DFT results

PBEsol+DMFT predicts that Li substituting for Fe in bcc Fe (space group Im-3m) (1 in 32) has a largest screened d-shell local moment in the paramagnetic phase of 1.956 Bohr magnetons and a highest instantaneous on-site magnetic moment of the d electrons of 2.454 Bohr magnetons. HSE predicts that ScMnRh2 (space group Fm-3m) has a density of states N(E) averaged over approximately EF ± 0.4 eV of 0.320 states/eV per atom, a degree of spin polarisation around EF of -8.90 % and a maximum spin magnetic moment on a single atom of 4.312 Bohr magnetons. OFR2 gives Zn replacing In in HfTi2In (space group P4/mmm) (1/8 substitution) (remark: doubtful: it includes the strain energy of another functional's geometry) a substitution energy E_sub of 0.33 eV. WC predicts that HfSiO4 (space group I4_1md) (remark: doubtful: it includes the strain energy of another functional's geometry) has an enthalpy of mixing ΔH_mix from the P42/mnm end members HfO2 and SiO2 of 161.1 meV per atom. When PbHfO3 (perovskite, Pbam) is measured, the band gap is 3.4 eV (optical measurement). HSE predicts that PbHfO3 (space group R-3) has a calculated smallest direct gap of 4.698 eV. r²SCAN+rVV10 gives KY2MnO5 (space group Immm) a formation energy of -3.07 eV per atom. GGA-PBEsol gives TiMoGe4 (space group C2/m) a density of states N(E) averaged over approximately EF ± 0.4 eV of 0.381 states/eV per atom. HSE gives a (11-20)-oriented CsSrSbBr6 surface (space group P312) (3.8-Å-thick slab) (remark: doubtful: the cells may differ in a second way, such as a distortion that only some of them made, so their differences needn't come from the stated change) a CBM depth below vacuum of 3.79 eV.